Simulation summary

| formula | symmetry | experiment | method | formation energy [eV/atom] |
|---|---|---|---|---|
| Ti3PtC2 | P63/mmc | - | r2SCAN | -1.0 |
| LiGaSi2N4 | No. 6 | - | r2SCAN | -1.0 |
| CuAcO2 | No. 166 | - | r2SCAN+rVV10 | -2.5 |
| Cu2HgI4 | P-42m | - | HSE06+D3 | -0.3 |
| CoGe | No. 62 | - | r2SCAN | -0.1 |
| Rb2MoO4 | No. 14 | Rb2MoO4 (C2/m): formation enthalpy -1493.7 kJ/mol | r2SCAN | -2.3 |
| Si2ON2 | Cmc21 | formation enthalpy -888 kJ/mol (powder, 298.15 K, Knudsen-cell mass spectrometry) | r2SCAN | -1.8 |
| B2 HfRu | - | formation enthalpy -184 kJ/mol (by calorimetry) | PBE | -0.8 |